Calculations on full-Heusler Co2FeSn with SevenNet-0 (machine-learned potential) (remark: without LO-TO splitting) yield a highest Γ-point phonon frequency of 210 1/cm.

Calculations on Pb4S3Se3Zn2 [C2/m, No. 12] with MACE-MPA-0 (machine-learned potential) (remark: without LO-TO splitting) yield a highest Γ-point phonon frequency of 260 1/cm.

Calculations on Al6CuPt4Rh [I4/mmm, No. 139] with PBEsol (remark: without LO-TO splitting) yield a highest Γ-point phonon frequency of 340 1/cm.

Calculations on Hf2Mo [Cmcm] (on the lattice of Ta2Mo) with r2SCAN (remark: without LO-TO splitting) yield a highest Γ-point phonon frequency of 197 1/cm.

Calculations on Se3Te4Zn7 [R3m, No. 160] with PET-MAD-S 1.6 (machine-learned potential) (remark: without LO-TO splitting) yield a highest Γ-point phonon frequency of 232 1/cm.

With rVV10, we obtain for chromium ditelluride [P63/mmc, No. 194] (remark: not the ground state; doubtful; without LO-TO splitting) a highest Γ-point phonon frequency of 316 1/cm.

With PET-MAD-S 1.6 (machine-learned potential), we obtain for CaH6Zr [Fm-3m, No. 225] (remark: without LO-TO splitting) a highest Γ-point phonon frequency of 1801 1/cm.

Calculations on SrTl2O2 [R-3m] with rev-vdW-DF2 (remark: without LO-TO splitting) yield a highest Γ-point phonon frequency of 409 1/cm.

Calculations on BaCuGaPd [R3m, No. 160] with HSE12s (remark: without LO-TO splitting) yield a highest Γ-point phonon frequency of 186 1/cm.

With PBEsol, we obtain for CuPd2Sn [Fm-3m, No. 225] (remark: without LO-TO splitting) a highest Γ-point phonon frequency of 183 1/cm.

Calculations on C5Mo2Si3 [R3m, No. 160] with PET-OMAD-S (machine-learned potential) (remark: without LO-TO splitting) yield a highest Γ-point phonon frequency of 829 1/cm.

With Tersoff (force field), we obtain for GeSi [R-3m, No. 166] (+2% biaxial strain in the (11-20) plane) (remark: without LO-TO splitting) a highest Γ-point phonon frequency of 496 1/cm. Experiment gives Si0.5Ge0.5 (diamond-type random alloy, Fd-3m) a highest zone-centre phonon of 490 cm⁻¹ (film, 300 K, Raman scattering).

Calculations on SrAl2P2 [R-3m] (on the lattice of SrIn2P2) with HSE06 (remark: without LO-TO splitting) yield a highest Γ-point phonon frequency of 394 1/cm.

Calculations on Cu2Ni [P-3m1, No. 164] (+2.25% uniaxial strain along [11-20]) with CHGNet 0.3.0 (machine-learned potential) (remark: without LO-TO splitting) yield a highest Γ-point phonon frequency of 204 1/cm.

With HSE06, we obtain for CoCu2 [P-3m1, No. 164] (remark: doubtful; without LO-TO splitting) a highest Γ-point phonon frequency of 246 1/cm.

With HSE06, we obtain for Y2NBi [P4/nmm] (-1% biaxial strain in the (110) plane) (remark: without LO-TO splitting) a highest Γ-point phonon frequency of 516 1/cm.

With r2SCAN, we obtain for BeSnSb2 [I-42d] (remark: without LO-TO splitting) a highest Γ-point phonon frequency of 484 1/cm.

Calculations on C2HfV2 [Immm, No. 71] with SevenNet-l3i5 (machine-learned potential) (remark: without LO-TO splitting) yield a highest Γ-point phonon frequency of 664 1/cm.

Calculations on MnFe2Pt [I4/mmm] with PBEsol (remark: not the ground state; without LO-TO splitting) yield a highest Γ-point phonon frequency of 299 1/cm.

With PET-OMat-S (machine-learned potential), we obtain for Al3As3InSb [P3m1, No. 156] (-3% biaxial strain in the (10-10) plane) (remark: without LO-TO splitting) a highest Γ-point phonon frequency of 373 1/cm.

Calculations on BrFSn [C2/m, No. 12] (at 6 GPa) with LDA (remark: without LO-TO splitting) yield a highest Γ-point phonon frequency of 280 1/cm.

With r2SCAN, we obtain for W2GeP [P4mm] (remark: without LO-TO splitting) a highest Γ-point phonon frequency of 315 1/cm.

With HSE06, we obtain for AsB4N2P [P3m1, No. 156] (at 3 GPa) (remark: without LO-TO splitting) a highest Γ-point phonon frequency of 1075 1/cm.

Calculations on Ni4SeTe3 [R3m] with PBEsol (remark: without LO-TO splitting) yield a highest Γ-point phonon frequency of 274 1/cm.